Computed values

We ran DFT (PBEsol) on Pt₃Nb in Pm-3m and found that its density of states within about 0.2 eV of the Fermi level is 1.341 states/eV per atom and its mean Fermi velocity is 2.552 10⁵ m/s. When SnMg₃S₄ in P4/mmm is calculated with HSE12s, the volume is 19.5 Å³/atom. We ran r2SCAN meta-GGA on ordered PbZnSe₁.₅Te₀.₅ in C2 (remark: doubtful) and found that its hole mass (harmonic mean over directions) is 0.594 m_e. We ran rev-vdW-DF2 on Cd₄PbSeTe₄ in R3m and found that its volume is 36.9 Å³/atom. We ran DFT-LDA on ordered CuGa₀.₅Al₀.₅Se₀.₅S₁.₅ in P1 and found that its mean electron effective mass is 0.15 m_e. We ran TM on Cu₃V in Pm-3m and found that its formation energy is 0.24 eV/atom. When ordered Zr₀.₅Ti₀.₅N in R-3m is calculated with DFT (PBEsol), the phonon-limited resistivity at 300 K is 15.4 μΩ cm. When Cu₃Ir₄ in R3 is calculated with SevenNet-0 (machine-learned potential), the shear modulus (Hill average) is 47.15 GPa, the Young's modulus (Hill average) is 132.1 GPa, the elastic constant C11 is 310.2 GPa, the elastic constant C12 is 196.6 GPa, the elastic constant C13 is 171.6 GPa and the elastic constant C33 is 294.9 GPa. When Ni₂KSe₂ in I4/mmm (at 8 GPa) is calculated with mBEEF, the calculated band gap is 0.00 eV. Experiment gives Ni2KSe2 (I4/mmm) at ambient pressure a band gap of 0 eV (metallic, no gap). We ran MACE-MPA-0 (machine-learned potential) on In₄Au₃ in R-3m and found that its shear modulus (Hill average) is 6.65 GPa, its Young's modulus (Hill average) is 18.96 GPa, its elastic constant C11 is 71.82 GPa, its elastic constant C12 is 49.13 GPa, its elastic constant C13 is 41.93 GPa and its elastic constant C33 is 37.41 GPa. When Ag2InGaSe4 in I-4 is calculated with PBE0-1/3, the calculated band gap is 2.37 eV. In the lab, AgGa0.5In0.5Se2 (alloy, I-42d) shows a band gap of 1.4 eV (optical transmission edge). When NiRuGe in P4/nmm is calculated with DFT-LDA, the density of states within about 0.2 eV of the Fermi level is 1.422 states/eV per atom, the spin polarisation near the Fermi level is -9.08 % and the largest spin moment on one atom is 0.220 μB. We ran evGW0@PBEsol on GaAlN2 in Pmmn (-3% biaxial strain in the (100) plane, other dimensions held) and found that its calculated band gap is 4.06 eV. We ran PET-MAD-S 1.6 (machine-learned potential) on W₂N in P6₃/mmc (+1.5% biaxial strain in the (10-10) plane) and found that its lowest optical phonon at the zone centre (negative if imaginary) is 82.05 cm⁻¹. When hexagonal delafossite CuScO₂ (-1% uniaxial strain along [1-100]) is calculated with HSE06 hybrid DFT, the calculated smallest direct gap is 3.731 eV. Measurements on unstrained CuScO2 (3-layer polytype, R-3m) find an optical gap of 3.88 eV (powder, UV-vis absorption spectra). When TiPdGe in F-43m is calculated with RPA@r2SCAN, the formation energy is -0.63 eV/atom. We ran MACE-MPA-0 (machine-learned potential) on MgPt₅ in P4/mmm and found that its lowest optical phonon at the zone centre (negative if imaginary) is 49.14 cm⁻¹. When CdHgZn2S4 in P3m1 is calculated with Stillinger-Weber (force field), the shear modulus (Hill average) is 33.16 GPa, the Young's modulus (Hill average) is 87.77 GPa, the elastic constant C11 is 134.2 GPa, the elastic constant C12 is 59.72 GPa, the elastic constant C13 is 56.54 GPa and the elastic constant C33 is 131.9 GPa. We ran DFT (PBEsol) on KCs₂OI in P4/mmm and found that its elastic constant C33 is 38.02 GPa, its elastic constant C44 is 11.04 GPa, its Poisson's ratio (Hill average) is 0.256, its longitudinal speed of sound in a polycrystal is 2.789 km/s, its transverse speed of sound in a polycrystal is 1.598 km/s and its elastic Debye temperature is 159.8 K. When AuBa₄NaC₂O₁₀ in I-42m (at 12 GPa) is calculated with MACE-MPA-0 (machine-learned potential), the volume is 13.8 Å³/atom. When TlHf₂N in P6₃/mmc is calculated with DFT (PBEsol) (remark: without LO-TO splitting), the highest zone-center phonon frequency is 542 cm-1. We ran r2SCAN meta-GGA on ordered Hg₀.₂₅Zn₀.₇₅Se₀.₇₅Te₀.₂₅ in R3m and found that its hole mass (harmonic mean over directions) is 0.194 m_e. When Ni₂ZrZn in P4/mmm (on the lattice of MgZrNi2) is calculated with r2SCAN meta-GGA, the mean distance to the nearest neighbour is 2.684 Å and the mean distance from the Zn site to its 14 nearest neighbours is 2.858 Å. We ran GAM on ordered In₀.₅Al₀.₅P₀.₂₅Sb₀.₇₅ in R3m and found that its formation energy is 0.22 eV/atom. When RhTi₂ in I4/mmm (-1% uniaxial strain along [001]) is calculated with WC+SOC, the density of states within about 0.2 eV of the Fermi level is 0.511 states/eV per atom and the mean Fermi velocity is 3.845 10⁵ m/s. When Ba3Mg3SbAs2H3 in R3 is calculated with PET-OMAD-S (machine-learned potential), the volume is 22.8 Å³/atom. We ran DFT (PBEsol) on wurtzite SiC (+4.5% shear strain between [1-100] and [11-20]) and found that its lowest optical phonon at the zone centre (negative if imaginary) is 249.6 cm⁻¹, its mean electronic relative permittivity is 7.171 and its long-wavelength refractive index (mean over directions) is 2.678. When unstrained SiC (2H, P63mc) is measured, the refractive index is 2.6686 (at 500 nm). When unstrained SiC (P63mc) is measured, the electronic permittivity is 6.84 (along c, long-wavelength limit of Cauchy fit to measured indices). We ran HSE03 on In₂GeS in R-3m (on the lattice of In2SiS) and found that its lowest optical phonon at the zone centre (negative if imaginary) is 87.98 cm⁻¹. We ran r2SCAN meta-GGA on Cd₄Mg₂S₃Se₃ in P3m1 (at 1.5 GPa) and found that its change in volume is -2.549 %. When ordered In₀.₂₅Ga₀.₇₅P in Pm (at 3 GPa) is calculated with r2SCAN meta-GGA, the volume is 20.8 Å³/atom. When IrRbS₂ in R-3m is calculated with r2SCAN meta-GGA, the mean electron effective mass is 0.39 m_e. We ran DD-RSH-CAM on ordered Mg₀.₂₅Hg₀.₁₂₅Zn₀.₆₂₅Se in P3m1 and found that its calculated smallest direct gap is 2.039 eV.